Sc4IrCu3 (space group I4/mmm, no. 139), I4/mmm order with 50% unlike pairs by r²SCAN+rVV10 => atomic volume 16.7 Å^3/atom
magnesium telluride (MgTe) (space group Fm-3m, no. 225), +1% uniaxial strain along [001] by PBEsol => atomic volume 25.9 Å^3/atom; vs expt.: unstrained MgTe (P63mc): volume 33.00 Å³/atom (diffraction)